Calculated properties

Li3YAs2 (lithium yttrium arsenide), film, in (10-10) orientation,, ≈11-Å-thick layer with the outermost Li substituted by Na, indices in the ordered crystal's lattice basis / HSEsol / calculated smallest direct gap: 0.593 eV
Ge3Si2(001) surface [I41/amd], d_slab = 20.9 Å, hydrogen termination / DFT-HSE06 / calculated smallest direct gap: 1.343 eV
cubic CaF2(311) surface, 21.2 Å thin film / HISS / calculated smallest direct gap: 8.588 eV; vs experiment: bulk CaF2 (Fm-3m): smallest direct gap 12.1 eV (far-UV reflectance)
K2LiGaAs2 (potassium lithium gallium arsenide) [Cmce], (110) face, 9.6 Å thin film / optB88-vdW / calculated smallest direct gap: 0.893 eV
Cs2SnCl2At2(100) surface [I4/mmm], 11.1 Å thin film / DFT-PBEsol / calculated smallest direct gap: 1.938 eV
Cd2HgSe2Te [Imm2], (100) surface, 11.0 Å film / DFT-HSE06 / calculated smallest direct gap: 1.469 eV
Al2O3 (aluminum oxide) [P21/c], (010) face, 6.0 Å thin film / rVV10 / calculated smallest direct gap: 3.707 eV; vs experiment: bulk Al2O3 (hR10, R-3c): band gap 8.7 eV (ceramic, >99% purity)
CaSn2S5 (calcium tin sulfide) [Pmmn] / HSE06+D3(BJ) / calculated smallest direct gap: 2.214 eV / hole mass (harmonic mean over directions): 0.811 m_e
CdZnS2 (cadmium zinc sulfide) [Cm] / HISS / calculated smallest direct gap: 3.015 eV
Pb2SSe(100) surface [P4/nmm], 13.0 Å thin film / r2SCAN+SOC / calculated smallest direct gap: 0.835 eV; vs experiment: bulk PbS0.5Se0.5 (alloy, Fm-3m): band gap 0.33 eV (300 K)
Ga2Al2NP3 [R3m] / HISS / calculated smallest direct gap: 1.230 eV / hole mass (harmonic mean over directions): 0.312 m_e
monoclinic ZrO2(110) surface, 3.6 Å thin film / DFT-HSE06 / calculated smallest direct gap: 5.417 eV; vs experiment: bulk ZrO2 (monoclinic, P21/c): smallest direct gap 5.3 eV (electron energy loss spectroscopy)
Sr2ZnPBi [P21/m] / N12 (remark: doubtful: the gap is so narrow that the bands may be crossed or inverted) / calculated smallest direct gap: 0.121 eV
Cd2Zn3S2Te3 [R3m], (11-20) surface, 4.2 Å film / vdW-DF-cx / calculated smallest direct gap: 2.535 eV
Ba2CdP2 (barium cadmium phosphide) [Cmc21] / optPBE-vdW / calculated smallest direct gap: 0.734 eV
Rb2NaIrCl6 (rubidium sodium iridium chloride) [P-3m1] / DFT-HSE06 / calculated smallest direct gap: 3.738 eV
MgCN2 [R-3m], (11-20) surface, 6.5 Å film / DFT-HSE06 / calculated smallest direct gap: 4.934 eV
AlNbO4 (aluminum niobium oxide) [P21212], (010) face, 4.9 Å thin film / DFT-HSE06 / calculated smallest direct gap: 4.208 eV
InRhF6 (indium rhodium fluoride) [C2/m], free-standing 2D crystal, 3 ML / HSE12 / calculated smallest direct gap: 4.734 eV
ScSbO4 [P21/c], (001) surface, 10.5 Å film / DFT-HSE06 / calculated smallest direct gap: 3.869 eV
Bi2Sb2S3Se3 [Pmc21], sheet, 1 layer / HSE06+D3(BJ) / calculated smallest direct gap: 1.585 eV / hole mass (harmonic mean over directions): 0.997 m_e
K2GeF6 [Fm-3m] / DFT-PBEsol / calculated smallest direct gap: 6.251 eV
Cs2PbSbH(010) surface [P21/m], 9.3 Å thin film / DFT-PBEsol / calculated smallest direct gap: 0.238 eV
Cd5S3Se2(010) surface [Imm2], 10.5 Å thin film / DFT-HSE06 / calculated smallest direct gap: 2.314 eV